DFT results

Li2HgCl4 [I-42m, #121] by r2SCAN, of the electrons alone, at long wavelengths -> birefringence 0.017, refractive index 1.726
ScTi3Be2Si4 [Cm, #8] by a learned potential, on a structure that the potential relaxed and DFT didn't -> volume by a learned potential, on a structure that it relaxed and DFT didn't 13.83 Å³ per atom, formation energy by a learned potential, on a structure that it relaxed and DFT didn't -0.583 eV per atom, energy above rivals by a learned potential, on a structure that it relaxed and DFT didn't 40 meV per atom
CaNbO2N [Pmc21] by evGW0 -> calculated band gap 3.11 eV; vs measured: CaNbO2N (perovskite, Pnma): band gap 2.0 eV
Hg2As3Cl [C2/c, #15] by r2SCAN+rVV10 -> magnetic moment 0.00 μB per atom
β-mercuric iodate by r2SCAN -> volume 16.1 Å³ per atom; vs measured: volume 15.72 Å³/atom (diffraction)
Cs3BP2 [C2/c, #15] by r2SCAN -> electronic permittivity by r2SCAN 4.30
Rb3KAuCl3 [Amm2, #38] by HSE06 -> calculated least direct gap 2.78 eV
tin dioxide [C2/m, #12] by HSE06 -> calculated band gap 3.15 eV; vs measured: SnO2 (P42/mnm): band gap 3.6 eV (0 K)
KAsTe2 [R-3m, #166] by r2SCAN+rVV10 -> magnetic moment 0.00 μB per atom
K2Hg3Se4 [Ibam, #72] by a fit to the RPA's screening (on r2SCAN's bands) -> inverse range of the screening 1.18 Å⁻¹
Sr3InRhO6 [R-3c, #167] by r2SCAN+rVV10 with independent particles and HSE06's gap -> electronic permittivity by independent particles 4.32, Abbe number 26.4, spread of the onset of absorption between polarisations 0.03 eV, absorption coefficient at 589 nm 0.00 per μm
CaRh3B2 [P6/mmm, #191] by r2SCAN -> density 7.89 g/cm³, energy above competing phases -10 meV/atom, cohesive energy 5.82 eV/atom, states at Fermi level 0.18 per eV per atom
ScP3O8F2 [C2, #5] by r2SCAN (remark: without LO-TO splitting) -> highest zone-center phonon 1253 cm⁻¹
rubidium lutetium double phosphate [P-3, #147] by r2SCAN -> density 4.66 g/cm³, energy above competing phases -42 meV/atom, cohesive energy 5.36 eV/atom
yavapaiite-type BaGe(PO4)2 by r2SCAN -> volume 13.0 Å³ per atom; vs measured: volume 12.95 Å³/atom (293 K, diffraction)
AlReO4 [C2/m, #12] by r2SCAN -> transmittance of daylight through a film 200 nm thick 43 %
Ir2GaGe3 [P-4m2, #115] by isotropic Eliashberg theory in PBEsol -> superconducting temperature by isotropic Eliashberg theory 9.6 K
Na3SbF2 [P-3m1, #164], wavelength: 633, thickness: 10 by r2SCAN -> least plasma energy over polarisations 0.00 eV, width of the clear window above the lowest plasmon 0.00 eV, reflectance at 633 nm 19 %, plasmonic quality −ε1/ε2 at 633 nm 0.00, lightness L* 72, redness a* -16
Gd2MgFeO6 [R-3, #148] by r2SCAN+U -> magnetic moment 1.60 μB per atom
potassium germanium chloride [R3c, #161] by r2SCAN+rVV10 -> magnetic moment 0.00 μB per atom
BaOsPF [P4/nmm, #129] by r2SCAN -> magnetic moment 0.00 μB per atom
NASICON-type RbSn2(PO4)3 by r2SCAN, Reuss's bound at 300 K -> Reuss bulk modulus at 300 K by r2SCAN 59.8 GPa
Ti4Mo2ZnGe [P4/mmm, #123] by r2SCAN -> magnetic moment 0.00 μB per atom
LiAgZnS2 [P3m1, #156] by r2SCAN -> calculated band gap 1.29 eV
Ba2Cu2HfSe5 [C2/m] by r2SCAN+rVV10 -> calculated band gap 0.21 eV
Li4Zn3Ge [P-4m2, #115] by r2SCAN -> formation energy -0.30 eV per atom
barium digermanide [P6/mmm, #191] by r2SCAN -> formation energy -0.54 eV per atom
AgZn2InS4 [I-42m, #121] by r2SCAN -> density 4.56 g/cm³, energy above competing phases 18 meV/atom, cohesive energy 3.26 eV/atom
RbZnF3 [P63/mmc] by r2SCAN -> magnetic moment 0.00 μB per atom
LaCdO2I [Cmc21, #36] by vdW-DF3-opt2 -> formation energy -2.11 eV per atom
CuCd2I5 [Cmcm, #63] by r2SCAN+rVV10 -> magnetic moment 0.00 μB per atom
CoNiBe3 [P2/m] by r2SCAN -> formation energy -0.29 eV per atom